Relaxed structures from a DFT study of Co on Nb's site in LiNbO3 (R3c)

They can include metastable forms and reference structures, such as a clean host or a free molecule. Learned potentials proposed many of the starting structures, and made any amorphous part.

A periodic cell (1 Co, 16 Li, 15 Nb and 48 O atoms, charge +1, net moment 3 μB), relaxed in DD-RSH-CAM:
80
Lattice="-5.1376 -8.8986 0 -10.2753 0 0 -5.1376 -2.9662 -9.2559" pbc="T T T"
Nb -10.273 -5.93 -8.566
Nb -18.029 -10.382 -8.518
Nb -12.816 -10.42 -8.517
Nb -15.389 -5.889 -8.52
O -14.463 -10.64 -7.652
O -14.386 -7.208 -7.65
O -9.237 -7.19 -7.672
O -11.884 -6.21 -7.676
O -9.705 -4.406 -7.671
O -9.371 -10.612 -7.648
O -17.391 -8.855 -7.649
O -12.21 -8.908 -7.631
O -6.733 -6.127 -7.635
O -14.78 -4.379 -7.644
O -11.883 -2.77 -7.632
O -6.677 -2.811 -7.646
Li -15.411 -8.899 -6.967
Li -10.212 -8.826 -7.049
Li -12.809 -4.538 -7.041
Li -7.796 -4.432 -7.043
Co -5.138 -2.966 -6.505
Nb -12.857 -7.44 -6.238
Nb -7.678 -7.409 -6.24
Nb -10.295 -2.941 -6.238
O -10.946 -10.488 -5.351
O -13.863 -8.713 -5.351
O -8.738 -8.663 -5.353
O -11.214 -7.724 -5.355
O -13.413 -5.902 -5.353
O -8.257 -5.843 -5.363
O -11.365 -4.23 -5.365
O -16.03 -10.337 -5.35
O -16.356 -7.647 -5.342
O -5.998 -4.237 -5.349
O -8.685 -3.232 -5.347
O -13.883 -3.075 -5.348
Li -10.277 -5.927 -4.682
Li -7.72 -10.312 -4.627
Li -15.345 -5.949 -4.627
Li -7.758 -1.525 -4.625
Nb -15.412 -8.896 -3.907
Nb -10.25 -8.831 -3.887
Nb -12.796 -4.499 -3.885
Nb -7.776 -4.464 -3.884
O -4.201 -4.676 -3.09
O -7.083 -2.928 -3.085
O -4.129 -1.303 -3.086
O -11.878 -9.132 -3.039
O -6.763 -9.137 -3.041
O -14.801 -7.375 -3.037
O -9.64 -7.363 -2.995
O -11.83 -5.769 -2.997
O -6.713 -5.726 -3.035
O -9.359 -4.671 -2.999
O -12.236 -2.951 -3.034
O -9.261 -1.291 -3.039
Li -5.135 -2.968 -2.355
Li -12.857 -7.437 -2.29
Li -7.676 -7.421 -2.29
Li -10.284 -2.939 -2.293
Nb -5.15 -5.929 -1.609
Nb -7.699 -1.473 -1.611
Nb -2.568 -1.49 -1.608
Nb -10.277 -5.932 -1.515
O -13.444 -8.855 -0.729
O -8.31 -8.874 -0.718
O -11.288 -7.228 -0.677
O -6.163 -7.216 -0.73
O -13.811 -6.166 -0.712
O -8.654 -6.16 -0.668
O -10.893 -4.413 -0.674
O -5.749 -4.411 -0.736
O -8.716 -2.757 -0.718
O -3.585 -2.774 -0.736
O -11.227 -1.727 -0.723
O -6.087 -1.716 -0.728
Li -15.413 -8.896 -0.019
Li -10.279 -8.898 -0.005
Li -7.7 -4.447 -0.006
Li -2.57 -4.441 -0.005

A periodic cell (1 Co, 16 Li, 15 Nb and 48 O atoms, net moment 2 μB), relaxed in DD-RSH-CAM with forces of up to 0.25 eV/Å left:
80
Lattice="-5.1376 -8.8986 0 -10.2753 0 0 -5.1376 -2.9662 -9.2559" pbc="T T T"
Li -15.401 -11.84 -9.241
Li -15.398 -2.973 -9.243
Nb -10.286 -5.918 -8.557
Nb -17.983 -10.365 -8.534
Nb -12.798 -10.424 -8.516
Nb -15.399 -5.924 -8.54
O -14.443 -10.639 -7.659
O -9.316 -10.558 -7.67
O -12.199 -8.885 -7.667
O -17.361 -8.835 -7.666
O -14.383 -7.237 -7.67
O -9.231 -7.191 -7.681
O -11.881 -6.182 -7.658
O -14.751 -4.422 -7.728
O -9.669 -4.405 -7.678
O -11.818 -2.753 -7.665
O -6.733 -6.114 -7.625
O -6.655 -2.789 -7.632
Li -10.188 -8.821 -7.055
Li -15.398 -8.921 -6.961
Li -7.774 -4.394 -7.02
Li -12.851 -4.428 -6.913
Co -4.996 -2.998 -6.423
Nb -12.862 -7.451 -6.246
Nb -7.69 -7.406 -6.234
Nb -10.275 -2.965 -6.229
O -13.868 -8.728 -5.365
O -8.736 -8.675 -5.373
O -11.219 -7.745 -5.37
O -11.287 -4.259 -5.366
O -13.803 -3.246 -5.37
O -8.643 -3.233 -5.363
O -16.022 -10.35 -5.348
O -10.958 -10.427 -5.267
O -16.356 -7.661 -5.345
O -13.426 -5.948 -5.338
O -8.263 -5.861 -5.343
O -6.046 -4.361 -5.285
Li -2.657 -1.531 -4.674
Li -15.346 -5.999 -4.585
Li -10.37 -5.881 -4.597
Li -7.761 -1.551 -4.606
Nb -12.895 -4.404 -3.952
Nb -15.432 -8.907 -3.918
Nb -10.276 -8.827 -3.883
Nb -7.758 -4.471 -3.877
O -14.825 -7.376 -3.053
O -11.829 -5.702 -3.067
O -7.066 -2.931 -3.094
O -4.146 -1.274 -3.072
O -11.886 -9.095 -3.004
O -6.763 -9.132 -3.032
O -9.651 -7.33 -3.027
O -6.749 -5.746 -2.978
O -4.218 -4.7 -3.045
O -9.364 -4.639 -3.009
O -12.259 -2.913 -3.049
O -9.252 -1.288 -3.046
Li -12.848 -7.365 -2.328
Li -5.138 -2.956 -2.339
Li -10.297 -2.945 -2.296
Li -7.706 -7.402 -2.243
Nb -10.301 -5.907 -1.577
Nb -5.151 -5.932 -1.6
Nb -7.714 -1.466 -1.604
Nb -2.572 -1.485 -1.614
O -8.717 -2.78 -0.757
O -13.459 -8.872 -0.71
O -8.312 -8.861 -0.725
O -11.31 -7.214 -0.733
O -6.156 -7.239 -0.721
O -13.805 -6.169 -0.731
O -8.686 -6.161 -0.705
O -10.921 -4.395 -0.705
O -5.752 -4.422 -0.714
O -3.595 -2.767 -0.746
O -11.235 -1.72 -0.732
O -6.093 -1.721 -0.724
Li -7.713 -4.47 -0.014
Li -2.584 -4.43 -0.015

A periodic cell (1 Co, 16 Li, 15 Nb and 48 O atoms, charge -1, net moment 5 μB), relaxed in DD-RSH-CAM with forces of up to 0.18 eV/Å left:
80
Lattice="-5.1376 -8.8986 0 -10.2753 0 0 -5.1376 -2.9662 -9.2559" pbc="T T T"
Li -5.126 -2.947 -9.117
Nb -18.011 -10.381 -8.531
Nb -12.822 -10.411 -8.527
Nb -15.397 -5.897 -8.529
Nb -10.272 -5.929 -8.533
O -14.475 -10.616 -7.67
O -9.314 -10.618 -7.667
O -17.364 -8.857 -7.665
O -12.234 -8.865 -7.667
O -14.401 -7.228 -7.666
O -9.27 -7.224 -7.662
O -11.894 -6.164 -7.662
O -6.758 -6.171 -7.669
O -14.817 -4.417 -7.652
O -9.658 -4.421 -7.656
O -11.83 -2.77 -7.67
O -6.698 -2.761 -7.651
Li -15.413 -8.897 -6.979
Li -10.284 -9.005 -6.94
Li -12.913 -4.377 -6.923
Li -7.615 -4.422 -6.924
Nb -12.85 -7.422 -6.241
Nb -7.701 -7.415 -6.242
Nb -10.28 -2.955 -6.24
Co -5.145 -2.965 -6.128
O -10.866 -10.376 -5.354
O -16.034 -10.342 -5.354
O -13.859 -8.715 -5.357
O -8.707 -8.706 -5.353
O -11.235 -7.675 -5.353
O -13.461 -5.913 -5.351
O -8.302 -5.895 -5.361
O -11.311 -4.236 -5.367
O -6.152 -4.234 -5.352
O -16.36 -7.642 -5.346
O -13.828 -3.21 -5.349
O -8.67 -3.185 -5.343
Li -12.813 -10.398 -4.691
Li -7.749 -10.399 -4.693
Li -15.407 -5.892 -4.69
Li -10.268 -5.922 -4.615
Nb -15.412 -8.896 -3.913
Nb -10.277 -8.923 -3.936
Nb -12.867 -4.43 -3.936
Nb -7.672 -4.437 -3.938
O -9.667 -7.397 -3.062
O -11.84 -5.725 -3.064
O -9.316 -4.689 -3.07
O -11.899 -9.144 -3.041
O -6.757 -9.124 -3.032
O -14.795 -7.386 -3.033
O -6.696 -5.742 -3.034
O -4.195 -4.684 -3.032
O -12.238 -2.926 -3.039
O -7.096 -2.934 -3.021
O -9.275 -1.293 -3.032
O -4.128 -1.292 -3.027
Li -12.815 -7.394 -2.326
Li -7.725 -7.406 -2.333
Li -10.266 -2.996 -2.348
Li -5.135 -2.965 -2.335
Nb -10.272 -5.924 -1.615
Nb -5.143 -5.934 -1.6
Nb -7.711 -1.475 -1.601
Nb -2.564 -1.483 -1.601
O -11.286 -7.219 -0.756
O -13.455 -8.864 -0.718
O -8.32 -8.862 -0.726
O -6.145 -7.221 -0.714
O -13.795 -6.157 -0.721
O -8.658 -6.161 -0.74
O -10.888 -4.413 -0.747
O -5.75 -4.416 -0.725
O -8.718 -2.772 -0.723
O -3.58 -2.77 -0.725
O -11.232 -1.716 -0.71
O -6.093 -1.712 -0.717
Li -10.289 -8.867 -0.024
Li -7.719 -4.469 -0.014
Li -12.817 -4.446 -0.018

A periodic cell (1 Co, 16 Li, 15 Nb and 48 O atoms, charge -1, net moment 5 μB), relaxed in DD-RSH-CAM:
80
Lattice="-5.1376 -8.8986 0 -10.2753 0 0 -5.1376 -2.9662 -9.2559" pbc="T T T"
Li -5.125 -2.961 -9.135
Nb -17.99 -10.375 -8.549
Nb -12.809 -10.416 -8.523
Nb -15.407 -5.938 -8.54
Nb -10.275 -5.908 -8.546
O -14.452 -10.626 -7.665
O -9.306 -10.609 -7.664
O -17.369 -8.857 -7.667
O -12.201 -8.884 -7.662
O -14.391 -7.249 -7.673
O -9.255 -7.225 -7.689
O -11.878 -6.189 -7.658
O -6.752 -6.183 -7.652
O -14.789 -4.455 -7.675
O -9.656 -4.417 -7.659
O -11.81 -2.765 -7.693
O -6.652 -2.769 -7.637
Li -10.197 -8.857 -7.094
Li -15.424 -8.917 -6.97
Li -12.888 -4.38 -6.903
Li -7.59 -4.421 -6.875
Co -5.079 -3.054 -6.331
Nb -12.857 -7.436 -6.241
Nb -7.732 -7.416 -6.231
Nb -10.283 -2.96 -6.233
O -16.045 -10.344 -5.358
O -13.878 -8.723 -5.369
O -8.766 -8.739 -5.389
O -11.233 -7.745 -5.356
O -11.3 -4.252 -5.379
O -13.806 -3.261 -5.356
O -16.386 -7.657 -5.335
O -13.448 -5.945 -5.346
O -8.36 -5.936 -5.347
O -6.238 -4.312 -5.325
O -8.688 -3.19 -5.326
O -11.005 -10.457 -5.247
Li -5.166 -5.882 -4.678
Li -2.662 -1.54 -4.724
Li -10.279 -5.82 -4.566
Li -7.806 -1.494 -4.608
Nb -12.891 -4.395 -3.959
Nb -7.591 -4.43 -3.975
Nb -15.431 -8.885 -3.916
Nb -10.262 -8.848 -3.886
O -11.818 -5.701 -3.085
O -9.309 -4.704 -3.052
O -9.258 -1.284 -3.055
O -4.143 -1.292 -3.055
O -11.883 -9.103 -3.006
O -6.762 -9.121 -3.021
O -14.8 -7.388 -3.038
O -9.621 -7.376 -3.02
O -6.687 -5.754 -3.006
O -4.196 -4.69 -3.026
O -12.243 -2.911 -3.045
O -7.079 -2.91 -3.029
Li -10.242 -3 -2.373
Li -7.698 -7.38 -2.258
Li -12.799 -7.345 -2.309
Li -5.128 -2.956 -2.312
Nb -10.249 -5.869 -1.634
Nb -5.148 -5.93 -1.606
Nb -7.715 -1.47 -1.603
Nb -2.554 -1.482 -1.608
O -11.294 -7.18 -0.765
O -13.458 -8.864 -0.718
O -8.31 -8.861 -0.72
O -6.15 -7.227 -0.716
O -13.798 -6.163 -0.725
O -8.658 -6.159 -0.705
O -10.897 -4.379 -0.739
O -5.747 -4.414 -0.726
O -8.717 -2.768 -0.734
O -3.59 -2.765 -0.741
O -11.239 -1.707 -0.701
O -6.093 -1.712 -0.707
Li -10.286 -8.832 -0.014
Li -7.705 -4.475 -0.021
Li -12.84 -4.449 -0.004

A periodic cell (16 Li, 16 Nb and 48 O atoms), relaxed in DD-RSH-CAM with forces of up to 0.13 eV/Å left:
80
Lattice="-5.1376 -8.8986 0 -10.2753 0 0 -5.1376 -2.9662 -9.2559" pbc="T T T"
Nb -17.978 -10.369 -8.572
Nb -12.833 -10.372 -8.573
Nb -15.404 -5.918 -8.578
Nb -10.273 -5.92 -8.583
O -14.458 -10.605 -7.701
O -9.325 -10.607 -7.699
O -17.366 -8.856 -7.699
O -12.22 -8.86 -7.692
O -14.393 -7.216 -7.707
O -9.254 -7.207 -7.707
O -11.894 -6.169 -7.71
O -6.754 -6.168 -7.702
O -14.794 -4.411 -7.696
O -9.669 -4.394 -7.71
O -11.832 -2.761 -7.696
O -6.693 -2.767 -7.701
Li -15.405 -8.891 -6.98
Li -10.263 -8.889 -6.972
Li -12.835 -4.449 -6.975
Li -7.715 -4.44 -6.967
Nb -12.842 -7.406 -6.26
Nb -7.708 -7.4 -6.262
Nb -10.273 -2.956 -6.264
Nb -5.137 -2.958 -6.262
O -16.015 -10.332 -5.39
O -10.884 -10.343 -5.386
O -13.859 -8.692 -5.391
O -8.729 -8.694 -5.397
O -16.366 -7.638 -5.378
O -11.228 -7.643 -5.38
O -13.447 -5.884 -5.393
O -8.316 -5.885 -5.395
O -11.284 -4.242 -5.39
O -6.149 -4.249 -5.388
O -13.795 -3.193 -5.381
O -8.654 -3.192 -5.384
Li -17.973 -10.359 -4.654
Li -12.852 -10.378 -4.664
Li -15.402 -5.928 -4.659
Li -10.268 -5.921 -4.634
Nb -15.411 -8.886 -3.951
Nb -10.275 -8.89 -3.952
Nb -12.833 -4.436 -3.95
Nb -7.696 -4.44 -3.948
O -11.9 -9.136 -3.078
O -6.755 -9.12 -3.073
O -14.792 -7.373 -3.069
O -9.673 -7.377 -3.074
O -11.82 -5.723 -3.077
O -6.683 -5.731 -3.075
O -9.318 -4.691 -3.076
O -4.18 -4.682 -3.074
O -12.223 -2.92 -3.072
O -7.095 -2.925 -3.071
O -9.269 -1.283 -3.072
O -4.122 -1.281 -3.076
Li -10.268 -2.961 -2.364
Li -12.838 -7.42 -2.334
Li -7.689 -7.403 -2.333
Li -5.135 -2.957 -2.343
Nb -10.274 -5.925 -1.625
Nb -5.129 -5.922 -1.636
Nb -7.711 -1.469 -1.638
Nb -2.57 -1.473 -1.634
O -13.457 -8.85 -0.765
O -8.312 -8.852 -0.764
O -11.282 -7.224 -0.761
O -6.146 -7.211 -0.763
O -13.785 -6.156 -0.754
O -8.651 -6.156 -0.754
O -10.891 -4.413 -0.76
O -5.734 -4.4 -0.766
O -8.734 -2.763 -0.774
O -3.585 -2.761 -0.764
O -6.094 -1.714 -0.753
O -11.232 -1.709 -0.746
Li -15.415 -8.886 -0.077
Li -10.27 -8.883 -0.02
Li -12.844 -4.441 -0.018
Li -7.706 -4.439 -0.022
